{"compound": "fluorite-type iridium(IV) oxide", "method": "DFT (LDA)", "volume [Å³/atom]": 9.6, "observed": "IrO2 (P42/mnm): volume = 10.68 Å³/atom (diffraction)"}